DFT results

| Compound | Space group | Case | Theory | Remark | Result | expt. |
|---|---|---|---|---|---|---|
| Pb6Se5Te | P-6m2, no. 187 | - | revPBE | - | conduction-band effective mass 0.22 mₑ | - |
| SnHfS4 | Cmmm, no. 65 | at a pressure of 0.5 GPa | PBE | - | a-axis lattice constant 8.538 Å; b 8.684 Å; c lattice constant 3.758 Å; crystallographic density D_x 5.071 g/cm3; ⟨d_NN⟩ 2.519 Å; minimum first-shell coordination distance d_min of Sn 2.529 Å | - |
| Bi2Pd2ZrSr | R3m, no. 160 | ε = +1% along [1-100], all other strain components zero | PBEsol | - | E_strain 0.870 meV/atom; uniaxial stress σ (positive in tension) 1.271 GPa | - |
| NiAg6Co5 | P3m1, no. 156 | - | PET-OMat-S (machine-learned potential) | without LO-TO splitting | highest Γ-point phonon frequency 266 1/cm | - |
| Al2Ga3InP6 | P-4m2, no. 115 | - | LDA | - | hole effective mass (harmonic mean over directions) 0.248 mₑ | - |
| wurtzite mercury(II) telluride | P63mc, no. 186 | - | Stillinger-Weber (force field) | - | volume per atom 33.7 Å³ per atom | HgTe (F-43m): volume 33.85 Å³/atom (diffraction) |
| Cu2LiAgTe2 | P-3m1, no. 164 | - | WC | - | average DOS within approximately ±0.2 eV of the Fermi level 0.069 states/eV per atom | - |
| MoW2TaS8 | P3m1, no. 156 | +1.5% uniaxial strain parallel to [1-100] | GFN1-xTB (tight binding) | doubtful: it relaxed to a cell whose proportions differ from the given one's by over 8% | volume per atom 17.3 Å³ per atom | - |
| In3Sb3SeTe8 | Cm, no. 8 | - | PET-OMat-S+D3(BJ) (machine-learned potential) | - | lowest zone-center optical phonon frequency (negative if imaginary) 30.55 1/cm | - |
| Ti2ZrSr3O9 | P4/mmm, no. 123 | - | HSEsol | - | calculated smallest direct gap 3.519 eV | - |
| Sn2Cu3Pd3 | R3m, no. 160 | - | PBE | - | a-axis lattice constant 4.440 Å; c lattice constant 21.95 Å; crystallographic density D_x 9.937 g/cm3; ⟨d_NN⟩ 2.640 Å | - |
| fcc palladium | - | - | PET-OMat-S (machine-learned potential) | - | volume per atom 15.3 Å³ per atom | volume 14.71 Å³/atom (diffraction) |
| Al3Sc2B3N8 | Pm, no. 6 | - | r2SCANh | - | calculated smallest direct gap 3.392 eV | - |
| CuAu-ordered Ga2PAs | P-4m2, no. 115 | - | revTPSS | - | calculated bandgap 1.20 eV | GaP0.5As0.5 (alloy, F-43m): band gap 2.05 eV |
| Nb2CrCN2 | Immm, no. 71 | - | PBEsol | - | average DOS within approximately ±0.2 eV of the Fermi level 0.488 states/eV per atom; DOS spin polarization near E_F 9.12 %; maximum spin magnetic moment on a single atom 1.819 μ_B | - |
| carbon dioxide | P6222, no. 180 | - | PBE | - | crystallographic density D_x 2.948 g/cm3; ⟨d_NN⟩ 1.398 Å; a-axis lattice constant 4.291 Å; c lattice constant 4.663 Å; avg. NN distance at the C site (4 neighbors) 1.398 Å | CO2 (solid, Pa-3): density 1.6 g/cm³ |
| Al6P5N | P31m, no. 157 | under biaxial strain of +1.2% in the (0001) plane | PBEsol | - | E_strain 3.396 meV/atom; average of the two in-plane principal stresses (tension taken as positive) 2.474 GPa | - |
| PtTiSi | F-43m, no. 216 | - | PBE | - | Poisson's ratio from the Hill-averaged bulk and shear moduli 0.326; v_L (polycrystal) 5.511 km s⁻¹; polycrystalline transverse sound velocity 2.799 km s⁻¹; elastic-constant Debye temperature T_D 362.0 K | - |
| TiGe2S2O4 | P1, no. 1 | - | PBEsol | doubtful | conduction-band effective mass 4.74 mₑ | - |
| NiCoMn | P3m1, no. 156 | under biaxial strain of -3% in the (0001) plane | MEAM (force field) | - | E_strain 23.15 meV/atom; average of the two in-plane principal stresses (tension taken as positive) -11.56 GPa | - |
| hexagonal barium metatitanate | P63/mmc, no. 194 | +2% uniaxial strain parallel to [1-100] | PBE | - | lowest zone-center optical phonon frequency (negative if imaginary) -188.5 1/cm | - |
| MgHg7O8 | P3m1 | - | PBEsol | - | volume per atom 16.5 Å³ per atom | - |
| Ta3Sn3C4Ge2 | P3m1, no. 156 | - | r2SCAN | doubtful: it includes the strain energy of another functional's geometry | formation energy from the elements 0.48 eV per atom | - |
| Ca2BaF6 | P-3m1, no. 164 | - | PBEsol | without LO-TO splitting | highest Γ-point phonon frequency 389 1/cm | - |
| HfZrO3S | Pmm2 | on the lattice of HfZrO3Se | PBE0@PBE | - | calculated bandgap 3.75 eV | - |
| B1 yttrium(III) nitride | - | - | WC | - | bulk modulus K 175 GPa | - |
| Ag2CoSn | Fm-3m | - | PBE | - | average DOS within approximately ±0.2 eV of the Fermi level 0.798 states/eV per atom; Fermi velocity averaged over the Fermi surface 3.421 10⁵ m/s; DOS spin polarization near E_F -62.54 %; maximum spin magnetic moment on a single atom 1.589 μ_B | - |
| PbCrSTe | R3m, no. 160 | - | PBE | not the ground state | average DOS within approximately ±0.2 eV of the Fermi level 0.424 states/eV per atom; Fermi velocity averaged over the Fermi surface 5.189 10⁵ m/s; DOS spin polarization near E_F 43.57 %; maximum spin magnetic moment on a single atom 3.316 μ_B | - |
| CdY | Pm-3m, no. 221 | - | PBEsol | without LO-TO splitting | highest Γ-point phonon frequency 129 1/cm | - |
| TiWC2 | P4/mmm | - | PBEsol | - | volume per atom 10.0 Å³ per atom | - |
| GeSiCSn | R3m, no. 160 | - | LDA | - | formation energy from the elements 0.22 eV per atom | - |
| ZrSi3C2Ge2 | P3m1, no. 156 | at a pressure of 15 GPa | PBEsol | - | a-axis lattice constant 2.993 Å; c lattice constant 13.77 Å; crystallographic density D_x 5.356 g/cm3; ⟨d_NN⟩ 2.072 Å | - |